## Zn<sub>2</sub>Ge<sub>2</sub>AsP<sub>2</sub>Sb (space group P1)
PET-MAD-S 1.6 (machine-learned potential) results
atomic volume: 23 Å^3/atom

## BiIrTi₆ (space group No. 200), P = 1.5 GPa
vdW-DF-cx results
atomic volume: 16 Å^3/atom

## Mo₃ReSe₄Te₄ (space group No. 6), under uniaxial strain of -0.5% in the [010] direction
r2SCAN+rVV10 results
atomic volume: 23 Å^3/atom

## PNO<sub>2</sub>F<sub>6</sub> (space group C2/m)
rev-vdW-DF2 results
remark: doubtful
atomic volume: 12 Å^3/atom

## Co<sub>4</sub>Ga<sub>3</sub>Sn (space group P4/mmm), +1.5% uniaxial strain along [100]
DFT-r2SCAN results
atomic volume: 12 Å^3/atom

## Rb<sub>2</sub>ZnGeSe<sub>4</sub> (space group P4<sub>2</sub>/mcm)
BEEF-vdW results
atomic volume: 29 Å^3/atom

## gurimite (Ba<sub>3</sub>V<sub>2</sub>O<sub>8</sub>), -1% uniaxial strain along [1-100]
PET-MAD-S 1.6 (machine-learned potential) results
atomic volume: 16 Å^3/atom
experiment: unstrained Ba3V2O8 (R-3m): volume = 15.88 Å³/atom (diffraction)

## WPd4 (space group I4/m)
EAM (force field) results
atomic volume: 16 Å^3/atom

## cubic perovskite SrFeO<sub>3</sub>, +1% biaxial strain in the (001) plane
DFT-r2SCAN results
atomic volume: 11 Å^3/atom

## Ba<sub>2</sub>Au<sub>3</sub>Sn<sub>4</sub>As (space group P-4m2)
PET-MAD-S 1.6 (machine-learned potential) results
atomic volume: 27 Å^3/atom

## SrAg<sub>2</sub>GeS<sub>2</sub>Se<sub>2</sub> (space group C2)
DFT-r2SCAN results
atomic volume: 24 Å^3/atom

## AuScO<sub>2</sub> (space group R-3m)
PBEsol+U results
atomic volume: 14 Å^3/atom

## SnTe2 (space group P63/mmc)
DFT (LDA) results
atomic volume: 30 Å^3/atom

## L12 TiPd<sub>3</sub>, -2.4% biaxial strain in the (111) plane
optB88-vdW results
atomic volume: 15 Å^3/atom
experiment: unstrained TiPd3 (Pm-3m): volume = 13.94 Å³/atom (diffraction)

## zincblende MgSe
DFT-r2SCAN results
atomic volume: 26 Å^3/atom

## CdSn4Se5 (space group I4/mmm)
DFT-r2SCAN results
atomic volume: 27 Å^3/atom